First-principles data

Ce2Pd4CuGa3 (P-4m2)
functional: DFT-PBEsol
remark: doubtful
near-Fermi-level density of states (DOS, window half-width ≈ 0.2 eV): 1.607 states/eV per atom

K2PdCd2Cl8 (C2/m)
functional: DFT-PBEsol
calculated E_g (direct): 1.814 eV

ordered ZnS0.25Te0.75 (R3m, no. 160)
functional: DFT-r2SCAN
ΔH_f: -0.61 eV per atom

Ba2 O8 Ta3 (C2/m, no. 12), with the lattice vectors of Ba2Ru3O8
functional: DFT-r2SCAN
mean nearest-neighbor separation: 2.100 Å
average distance from the Ta site to its 6 nearest neighbors: 2.063 Å

C6H9N3S2 (P21, no. 4), at 1 GPa
functional: rVV10
directionally averaged hole effective mass (harmonic mean): 7.062 m₀

Au1 W3 (Pm-3n, no. 223)
functional: PET-OMat-S (machine-learned potential)
ΔH_f: 0.35 eV per atom

LaBi2O4Cl (P4/mmm), +1% biaxial strain in the (001) plane
functional: DFT-HSE06
calculated electronic band gap: 2.09 eV
experiment: unstrained LaBi2O4Cl (P21/c): band gap = 2.79 eV (powder, optical absorption edge)

Mn2 Sc2 Ta1 (Cmmm, no. 65)
functional: DFT-r2SCAN
near-Fermi-level density of states (DOS, window half-width ≈ 0.2 eV): 1.103 states/eV per atom
spin polarisation in the vicinity of the Fermi level: -31.08 %
largest atomic spin magnetic moment: 2.516 μ_B